Calculated properties

When CaBi2 [Cmcm] is calculated with r2SCAN, the enthalpy of formation is -0.6 eV/atom.
When Al6As4SbP [Cm] is calculated with WC, the enthalpy of formation is -0.4 eV/atom.
We ran rev-vdW-DF2 on 2H-tantalum disulfide and found that its enthalpy of formation is -1.3 eV/atom. When TaS2 (P63/mmc) is measured, the formation enthalpy is -354 kJ/mol (powder, Kubaschewski's thermochemical tables).
When Sn<sub>2</sub>GeSeTe<sub>2</sub> [P3m1] is calculated with AM05 (remark: doubtful: it includes the strain energy of another functional's geometry), the enthalpy of formation is -0.2 eV/atom.
When CoPdNi6Ge4Si4 [Cm] is calculated with PET-OMat-S (machine-learned potential), the enthalpy of formation is -0.4 eV/atom.
We ran PBE+D3 on monoclinic sodium hydroxide (remark: doubtful: it includes the strain energy of another functional's geometry) and found that its enthalpy of formation is -1.4 eV/atom. As measured, NaOH (rhombic, Cmcm) has a formation enthalpy of -425 kJ/mol (298 K).
When ordered Ga<sub>0.75</sub>Al<sub>0.25</sub>As<sub>0.5</sub>P<sub>0.25</sub>Sb<sub>0.25</sub> [Pm] is calculated with PBEsol, the enthalpy of formation is -0.3 eV/atom.
When YB<sub>2</sub>C<sub>2</sub> [P4/mbm] is calculated with PET-OMat-S (machine-learned potential), the enthalpy of formation is -0.5 eV/atom.
We ran PBE+D3(BJ) on a sheet of SnPtS<sub>2</sub>Se<sub>2</sub> [C2/m] (number of layers: 1) and found that its enthalpy of formation is -0.4 eV/atom.
We ran r2SCAN on Zn6S2Se3Te [Pm] and found that its enthalpy of formation is -0.8 eV/atom.
When SnSi3O8 [Immm] is calculated with r2SCAN, the enthalpy of formation is -2.5 eV/atom.
We ran PBEsol on AuAlGa [F-43m] and found that its enthalpy of formation is -0.4 eV/atom.
When ZrSnSi<sub>2</sub>O<sub>8</sub> [Cm] is calculated with r2SCAN (remark: doubtful: it includes the strain energy of another functional's geometry), the enthalpy of formation is -2.7 eV/atom.
When a 2D slab of WNbTe4 [Pmn2_1, #31] (1-layer-thick film) is calculated with PBE (remark: doubtful: it includes the strain energy of another functional's geometry), the enthalpy of formation is -0.2 eV/atom.
We ran PET-MAD-S 1.6+D3(BJ) (machine-learned potential) on Zr<sub>2</sub>TiSnN<sub>4</sub>Cl<sub>4</sub> [Fmm2] and found that its enthalpy of formation is -1.6 eV/atom.
We ran PET-OMat-S (machine-learned potential) on a sheet of Pt<sub>6</sub>TeSe<sub>10</sub>S and found that its enthalpy of formation is -0.4 eV/atom.
We ran PBEsol on Cd3SSeTe [#156] and found that its enthalpy of formation is -0.5 eV/atom.
When Cu<sub>4</sub>Al<sub>3</sub> [C2/m] is calculated with PW91 (remark: doubtful: it includes the strain energy of another functional's geometry), the enthalpy of formation is -0.2 eV/atom.
We ran PBEsol on ordered CsPbBr<sub>0.25</sub>Cl<sub>2.75</sub> [Pm] and found that its enthalpy of formation is -1.6 eV/atom.
When ordered In<sub>0.5</sub>Ga<sub>0.5</sub>Se<sub>0.5</sub>Te<sub>0.5</sub> [Pm] is calculated with LDA (remark: doubtful: it includes the strain energy of another functional's geometry), the enthalpy of formation is -0.4 eV/atom.
When a sheet of aurivilliusite (Hg<sub>2</sub>OI) (number of layers: 1) is calculated with PBE+D3(BJ) (remark: doubtful: the cell's symmetry or starting geometry may have kept it from a lower structure), the enthalpy of formation is -0.2 eV/atom.
We ran PBEsol on Pt<sub>2</sub>CdIn<sub>3</sub>Zn<sub>2</sub> [I4mm] and found that its enthalpy of formation is -0.2 eV/atom.
We ran WC on MgCd3O4 [Pm] and found that its enthalpy of formation is -1.5 eV/atom.
When HfZrTiN<sub>3</sub> [I4mm] is calculated with PBE, the enthalpy of formation is -1.7 eV/atom.
We ran r2SCAN on Pt<sub>2</sub>CuAl<sub>6</sub> [P-3m1] and found that its enthalpy of formation is -0.7 eV/atom.
When YAlSc<sub>8</sub>N<sub>10</sub> [Cmmm] is calculated with revPBE (remark: doubtful: it includes the strain energy of another functional's geometry), the enthalpy of formation is -1.8 eV/atom.
We ran r2SCAN on ordered In<sub>0.5</sub>Ga<sub>1.5</sub>BP<sub>3</sub> [C2] and found that its enthalpy of formation is -0.3 eV/atom.
When ordered Ga<sub>0.25</sub>In<sub>0.75</sub>Sb<sub>0.75</sub>As<sub>0.25</sub> [Aem2] is calculated with PET-OMat-S+D3(BJ) (machine-learned potential), the enthalpy of formation is -0.1 eV/atom.
When a sheet of Hf<sub>2</sub>ZrSe<sub>3</sub>Te<sub>3</sub> [Cm] (number of layers: 1) is calculated with PBE+D3(BJ), the enthalpy of formation is -1.0 eV/atom.
When Hf<sub>2</sub>CrN<sub>3</sub> [P-3m1] is calculated with PET-OMat-S (machine-learned potential), the enthalpy of formation is -1.4 eV/atom.
We ran PBE on ordered GaAs<sub>0.5</sub>P<sub>0.5</sub> [Cm] (remark: doubtful: it includes the strain energy of another functional's geometry) and found that its enthalpy of formation is -0.4 eV/atom.
When ordered Ge<sub>0.5</sub>Si<sub>0.5</sub>O<sub>2</sub> [P2<sub>1</sub>/c] is calculated with LDA (remark: doubtful: it includes the strain energy of another functional's geometry), the enthalpy of formation is -2.6 eV/atom.